DFT results

Formula; Space group; Case; Method; Remark; Result; experiment
magnesium zinc oxide (Mg2ZnO3); P-3m1; -; revPBE+U+D4; without LO-TO splitting; highest Γ-point phonon frequency 593 cm^-1; -
Ca2ZnO2Cl2; I4/mmm; -; MS2; -; calculated E_g^dir 3.515 eV; -
scandium gallium nitride (ScGaN2); P3m1; -; GW (G₀W₀@PBE); -; calculated energy gap 2.73 eV; -
cubic La2O3; Ia-3; +1.6% biaxial strain in the (111) plane; DFT (PBEsol); -; static k value 18.3; La2O3 (Ia-3): static permittivity 16 (film, 9 nm, MOS capacitance at room temperature)